First-principles data

## Cr2F2O4Ti in P42/mnm
PBE results
largest atomic moment: 2.28 μB
magnetisation: 0.00 T
lead of parallel spins over the best other order: -9 meV per magnetic atom

## F6Na2U in Immm
r²SCAN+U results
volume: 13.9 Å³ per atom
observed: F6Na2U (P3): volume = 13.01 Å³/atom (diffraction)

## dolomite-type B2CrO6Yb
r²SCAN+U results
volume: 10.0 Å³ per atom

## CuF6FeK2 in Fm-3m
r²SCAN results
volume: 13.7 Å³ per atom

## CaTa2O6 in C2/c
PBE results
formation energy: -2.93 eV per atom

## Li5MnN4 in Pmmn
HSE06 results
calculated least direct gap: 1.97 eV

## Pt4Rh4V in I4/mmm
r²SCAN results
volume: 14.3 Å³ per atom

## AlBiSe3 in Ama2
DD-RSH-CAM with spin-orbit coupling results
calculated band gap: 1.86 eV

## CrO7V2 in C2
r²SCAN+U results
density: 3.47 g/cm³
energy above competing phases: 55 meV/atom

## Ag2WS4 in I-42m
r²SCAN results
formation energy: -0.39 eV per atom

## Na3O7Os2 in I4/mmm
r²SCAN results
net magnetic moment: 0.00 μB per atom

## CrF6Tl2Zn in P4/mmm
r²SCAN+U results
volume: 14.6 Å³ per atom

## O3TaTl in R3m
a Pourbaix diagram (r²SCAN, with tabulated energies of ions and oxides) results
largest share of its atoms other than O and H that dissolve or leave as gas at pH 1 from −0.7 to 0.7 V: 50 %
volume of the solids with oxygen that it turns into where it is least stable at pH 1 from −0.7 to 0.7 V, over its own: 0.0
largest driving force to decompose in water at pH 1 from −0.7 to 0.7 V: 0.31 eV per atom

## C2CrCsO6 in R-3
r²SCAN+U, at 300 K with vibrations results
volume at 300 K with vibrations by r2SCAN+U: 13.98 Å³ per atom

## Ge6Mn6Ti in P-62m
r²SCAN results
largest atomic moment: 3.52 μB
magnetisation: 1.06 T
size of the spin polarisation at Fermi level: 20 %
lead of parallel spins over the best other order: 23 meV per magnetic atom

## orthorhombic yttrium nickelate
r²SCAN results
calculated band gap: 0.00 eV

## ClF5Fe2 in C2
r²SCAN+U results
density: 3.73 g/cm³
energy above competing phases: 72 meV/atom

## CeO4Th in P4/nmm
r²SCAN results
volume: 14.0 Å³ per atom

## C2La2Te in C2/m
r²SCAN results
volume: 23.7 Å³ per atom

## NbO6TlW in Ima2
HSE06 results
volume: 15.8 Å³ per atom

## CdK4P2 in R-3m
HSE06 results
volume: 36.5 Å³ per atom

## Au2BaS4Sn in I222
HSE06 results
volume: 27.2 Å³ per atom

## BaMn3O4 in I-42m
r²SCAN results
density: 5.25 g/cm³
energy above competing phases: 94 meV/atom
cohesive energy: 4.96 eV/atom

## AgP2S6V in P2/c
r²SCAN results
largest atomic moment: 1.65 μB
magnetisation: 0.00 T

## Ba3Cl2Ga2O5 in I4/mmm
HSE06 results
calculated least direct gap: 3.30 eV

## LaPt2Si in Cmcm, compare: mixture
RPBE results
volume in RPBE: 20.68 Å³ per atom
formation energy in RPBE: -1.140 eV per atom

## VFeP2 in Pmn21
r²SCAN results
net magnetic moment: 0.72 μB per atom

## Al4CoGaZr in I4mm
r²SCAN results
formation energy: -0.43 eV per atom

## Dy2S3 in R-3
r²SCAN results
density: 5.32 g/cm³
observed: Dy2S3 (phase not stated): density = 6.54 g/cm³

## Cl7ISiTa in Pm
r²SCAN+rVV10 results
formation energy: -1.40 eV per atom

## MgBe2Se3 in Cc
r²SCAN+rVV10 results
formation energy: -1.06 eV per atom

## EuIn2 in Imma
PBE results
net magnetic moment: 2.39 μB per atom